r2SCAN+D3(BJ) predicts that α-silver difluoride (Pbca, orthorhombic) (+1% biaxial strain in the (001) plane) has a lattice parameter along the a axis of 5.257 Å, a b of 5.702 Å, a unit-cell edge length c of 5.489 Å, a calculated density of 5.889 g cm⁻³, an average nearest-neighbor distance of 2.087 Å and a minimum distance from Ag to its nearest neighbors of 2.087 Å. Experimentally, AgF2 (Pbca) has a = 5.101, b = 5.568, c = 5.831 Å (diffraction, on the paper's own axes). Experimentally, unstrained AgF2 (orthorhombic, Pbca) has a density of 5.942 g/cm³.
GGA-PBEsol gives orthorhombic FeCoB2 (Pmn21, orthorhombic) (+3% uniaxial strain along [010]) a lattice parameter along the a axis of 2.947 Å, a b of 5.372 Å, a unit-cell edge length c of 3.898 Å, a calculated density of 7.341 g cm⁻³, an average nearest-neighbor distance of 1.946 Å and a minimum distance from Fe to its nearest neighbors of 2.114 Å.
rVV10 predicts that trigonal ScGe2SbTe5 (P3m1, trigonal) has a lattice parameter along the a axis of 4.291 Å, a unit-cell edge length c of 17.31 Å, a calculated density of 5.715 g cm⁻³ and an average nearest-neighbor distance of 2.969 Å.
r²SCAN predicts that B1 rubidium iodide (at 0.5 GPa) has a lattice parameter along the a axis of 7.304 Å, a calculated density of 3.620 g cm⁻³, an average nearest-neighbor distance of 3.652 Å, a minimum distance from Rb to its nearest neighbors of 3.652 Å, a largest Rb–ligand distance in the first coordination shell of 3.652 Å and a dilatation ΔV/V of -3.991 %. In the lab, RbI (Fm-3m) at ambient pressure shows a = 7.34 Å. In the lab, RbI (cubic, Fm-3m) at ambient pressure shows a density of 3.55 g/cm³ (298 K).
GGA-PBEsol predicts that rhombohedral HfZrC2 (R-3m, rhombohedral) has a lattice parameter along the a axis of 3.282 Å, a unit-cell edge length c of 16.07 Å, a calculated density of 9.759 g cm⁻³ and an average nearest-neighbor distance of 2.317 Å.
GGA-PBEsol gives orthorhombic CuCdGa4Bi4 (C222, orthorhombic) (at 4.5 GPa) (remark: doubtful: the k-mesh, or the interpolation on it, may be too coarse) a lattice parameter along the a axis of 6.427 Å and a unit-cell edge length c of 6.001 Å.
r²SCAN predicts that TiAl3 (Cmmm) has a lattice parameter along the a axis of 5.466 Å, a b of 8.263 Å, a unit-cell edge length c of 2.824 Å, a calculated density of 3.354 g cm⁻³ and an average nearest-neighbor distance of 2.733 Å. Experimentally, TiAl3 (I4/mmm) has a density of 3.36 g/cm³.
GGA-PBEsol gives tetragonal Ca3MgO4 (P4/mmm, tetragonal) a lattice parameter along the a axis of 3.308 Å, a unit-cell edge length c of 9.258 Å, a calculated density of 3.419 g cm⁻³ and an average nearest-neighbor distance of 2.233 Å.
GGA-PBE predicts that monoclinic AgCu5I6 (Pm, monoclinic) (-0.75% uniaxial strain along [010]) has a lattice parameter along the a axis of 7.585 Å, a b of 4.310 Å, a unit-cell edge length c of 10.73 Å, a calculated density of 5.616 g cm⁻³, an average nearest-neighbor distance of 2.648 Å and a minimum distance from I to its nearest neighbors of 2.620 Å.
GGA-PBE predicts that ErCr6Sn6 (Cmmm) has a lattice parameter along the a axis of 5.675 Å, a b of 9.392 Å and a unit-cell edge length c of 9.123 Å.
GGA-PBE predicts that trigonal GeSiO4 (P-3m1, trigonal) has a lattice parameter along the a axis of 5.438 Å, a unit-cell edge length c of 8.989 Å, a calculated density of 2.376 g cm⁻³ and an average nearest-neighbor distance of 1.660 Å.
DFT-LDA gives monoclinic CuIn2Al3O8 (Cm, monoclinic) (-1% biaxial strain in the (001) plane) a lattice parameter along the a axis of 16.59 Å, a b of 3.186 Å, a unit-cell edge length c of 5.671 Å, a calculated density of 5.590 g cm⁻³, an average nearest-neighbor distance of 1.867 Å and a minimum distance from O to its nearest neighbors of 1.764 Å.
rev-vdW-DF2 predicts that NiSe (R3m) has a lattice parameter along the a axis of 9.953 Å, a unit-cell edge length c of 3.329 Å, a calculated density of 7.203 g cm⁻³, an average nearest-neighbor distance of 2.372 Å and a minimum nearest-neighbour distance for Ni of 2.372 Å. Experimentally, it has a = 10.01, c = 3.28 Å (X-ray diffraction) and a density of 7.114 g/cm³ (γ, millerite type, powder, X-ray).
PBE+D3(BJ) predicts that trigonal PSe (P-3m1, trigonal) (+1.5% uniaxial strain along [11-20]) has a lattice parameter along the a axis of 3.589 Å, a unit-cell edge length c of 20.64 Å, a calculated density of 4.714 g cm⁻³, an average nearest-neighbor distance of 2.501 Å, a minimum distance from P to its nearest neighbors of 2.347 Å and a largest P–ligand distance in the first coordination shell of 2.661 Å.
DFT-LDA gives cubic calcium difluoride (CaF2) (Fm-3m, cubic) (-0.5% biaxial strain in the (111) plane) a lattice parameter along the a axis of 5.317 Å, a calculated density of 3.450 g cm⁻³, an average nearest-neighbor distance of 2.299 Å, a minimum distance from Ca to its nearest neighbors of 2.299 Å, a largest Ca–ligand distance in the first coordination shell of 2.313 Å and a strain perpendicular to the (111) plane of 0.500 %. Measurements on unstrained CaF2 (Fm-3m) find a density of 3.18 g/cm³ (natural). Measurements on unstrained CaF2 (fluorite, Fm-3m) find a = 5.46 Å (298 K).
GGA-PBE predicts that trigonal MgCd3Zn4O8 (P3m1, trigonal) (+0.5% uniaxial strain along [0001]) has a lattice parameter along the a axis of 3.391 Å, a unit-cell edge length c of 22.55 Å, a calculated density of 5.554 g cm⁻³, an average nearest-neighbor distance of 2.031 Å, a minimum distance from Cd to its nearest neighbors of 2.182 Å and a largest Cd–ligand distance in the first coordination shell of 2.242 Å.